Calculated properties

| crystal | symmetry | system | functional | remark | result | experiment |
|---|---|---|---|---|---|---|
| Ni₄In | I4/m, no. 87 | - | r2SCAN + spin-orbit coupling | - | magnetocrystalline anisotropy constant -0.076 MJ/m³; magnetocrystalline anisotropy energy -0.0073 meV per magnetic atom | - |
| C14H14F3NO3 | P-1 | - | r2SCAN+rVV10 shifted to the HSE06 gap | - | Abbe number (νd) 4.7 | - |
| Sr₈CuGa₂ | C2/m, no. 12 | - | r2SCAN | - | Sr-4d N(EF) per eV per Sr atom 0.48; Cu-3d N(EF) per eV per Cu atom 0.029; Ga-4s N(EF) per eV per Ga atom 0.019; Ga-4p N(EF) per eV per Ga atom 0.61 | - |
| CaFeIr | Imma, no. 74 | - | r2SCAN | - | EFG Vzz (Ir) -30.4 ×10²¹ V/m²; asymmetry parameter η of the Ir EFG tensor 0.38; modulus of the iridium nuclear quadrupole coupling e²Qq/h 599 MHz; Ir NQR frequency ν_NQR (highest line) 307 MHz | - |
| B-Nb₂O₅ | - | F-on-O substitution (F_O), crystallographic site 8f, atomic coordinates (0.11, 0.45, 0.97) | r2SCAN with HSE06 band edges | further charges may be stable | trap depth Ec − Et (0/+1) 0.41 eV | - |
| CaAl2Si2-type BaCd₂As₂ | - | electrons | HSE06 + spin-orbit coupling | - | S at carrier concentration 1e+18 cm⁻³ and T = 300 K -297 uV/K; S at carrier concentration 1e+19 cm⁻³ and T = 300 K -165 uV/K; S at carrier concentration 1e+20 cm⁻³ and T = 300 K -45 uV/K | - |
| MgCu2 | Fd-3m | - | BEEF-vdW | - | P-wave velocity 4.81 km/s; transverse sound velocity vt 2.48 km/s; Debye characteristic temperature 334 K | Debye temperature 332 K (C15) |
| Ta₂O₃(TeO₃)₂ | P2₁/c, no. 14 | W-on-Ta substitution (W_Ta), Wyckoff 4e, fractional coordinates (0.37, 0.0, 0.6), defect formation energy minimized over allowed chemical potentials | r2SCAN with HSE06 band edges | further charges may be stable | E_f(q = +1, EF = E_VBM) -2.57 eV; E_f(q = 0, EF = E_VBM) 1.17 eV; E_f(q = -1, EF = E_VBM) 4.83 eV; E_f(q = -2, EF = E_VBM) 8.74 eV; E_f(q = -3, EF = E_VBM) 13.00 eV | - |
| Ba₄Bi₂N | I4/mmm, no. 139 | - | r2SCAN + spin-orbit coupling | - | orbital contribution to the N magnetic moment with spins oriented along the c axis -0.021 μB; orbital moment per N atom (M ∥ a) -0.005 μB | - |
| Bi(SeO₃)Cl | P2₁2₁2₁, no. 19 | electrons | HSE06 + spin-orbit coupling | - | maximum PF/τ at 900 K 19 ×10¹⁰ W/(m K² s) | - |
| CeP | Cmmm, no. 65 | - | r2SCAN | - | cell volume per atom 23 A^3/atom | CeP (Fm-3m): volume 25.63 Å³/atom (diffraction) |
| Bi2PdO4 | P4/ncc | - | r2SCAN + spin-orbit coupling | The undoped crystal's own electrons and holes change the coefficient by 10 μV/K or more up to 10¹⁹ per cm³ at 300 K, up to 10²⁰ at 600 K and up to 10²⁰ at 900 K, and the second set's often at heavier doping and lower temperature too. Those values hang on the gap, and on giving electrons and holes the same relaxation time. r2SCAN usually makes a gap too narrow. HSE06 gives these bands a gap of 1.43 eV | intrinsic Seebeck coefficient at room temperature 6 uV/K | - |
| Ge₇Si₉ | Pm, no. 6 | electrons | HSE06 + spin-orbit coupling | - | peak thermoelectric power factor per relaxation time at 600 K for a thermopower magnitude of 100 μV/K or more 39 ×10¹⁰ W/(m K² s) | - |
| Ca₂MnO₄ | I4/mmm, no. 139 | - | r2SCAN | - | Néel temperature 101 K; MFA critical temperature Tc 271 K; magnon bandwidth 46 meV; maximum spin-wave velocity 18 km/s | Néel temperature 114 K (tetragonal) |
| BaSr₂In | Immm, no. 71 | - | r2SCAN | - | EFG Vzz (Ba) -7.76 ×10²¹ V/m²; asymmetry parameter η of the Ba EFG tensor 0.51; modulus of the barium nuclear quadrupole coupling e²Qq/h 44.3 MHz; Ba NQR frequency ν_NQR (highest line) 23.1 MHz; asymmetry parameter η of the Sr EFG tensor 0.03 | - |
| 1L-BiTeBr/1L-In2Se3-down | - | - | HSE06 with a spin-orbit shift | unreliable, as it has next to no gap | calculated Eg(In₂Se₃-down) 1.504 eV; calculated Eg(BiTeBr) 1.226 eV | - |
| Mg3IrIn | P21/m | - | r2SCAN | - | EFG Vzz (Ir) -6.80 ×10²¹ V/m²; asymmetry parameter η of the Ir EFG tensor 0.03; modulus of the iridium nuclear quadrupole coupling e²Qq/h 134 MHz; Ir NQR frequency ν_NQR (highest line) 67.1 MHz | - |
| Cs₃Rb₂IrO₆ | C2/m, no. 12 | - | r2SCAN | - | spin wave stiffness parameter Dsw 102 meV Å²; exchange stiffness 0.33 pJ/m | - |
| Ba₂VH₆ | Fm-3m, no. 225 | - | r2SCAN + spin-orbit coupling | - | magnetocrystalline anisotropy constant 0.023 MJ/m³; magnetocrystalline anisotropy energy 0.019 meV per magnetic atom | - |
| anatase TiO₂ | I4₁/amd, no. 141 | Al-on-Ti substitution (Al_Ti) | r2SCAN with HSE06 band edges | - | trap level Et − Ev (+2/+3) 0.28 eV | - |
| BaAuGa₂ | R-3m, no. 166 | - | r2SCAN | - | daylight transmittance of a 10 nm film 46 % | - |
| CuN3 | I41/a | on the r2SCAN structure | G₀W₀@r2SCAN, plus r2SCAN's shift by spin-orbit coupling | - | calculated band gap 2.8 eV | band gap 4.17 eV |
| Pnnm CaCl2(100) on Pm-3m CsPbF3(100) | - | - | r2SCAN+rVV10 with HSE06 band edges | this method missed its lab check | Ec(CaCl₂) - Ec(CsPbF₃) -0.38 eV | - |
| NiTiAsO₆ | P-31c, no. 163 | - | r2SCAN+U shifted to the HSE06 gap | - | α_direct at λ = 589 nm 27 per μm | - |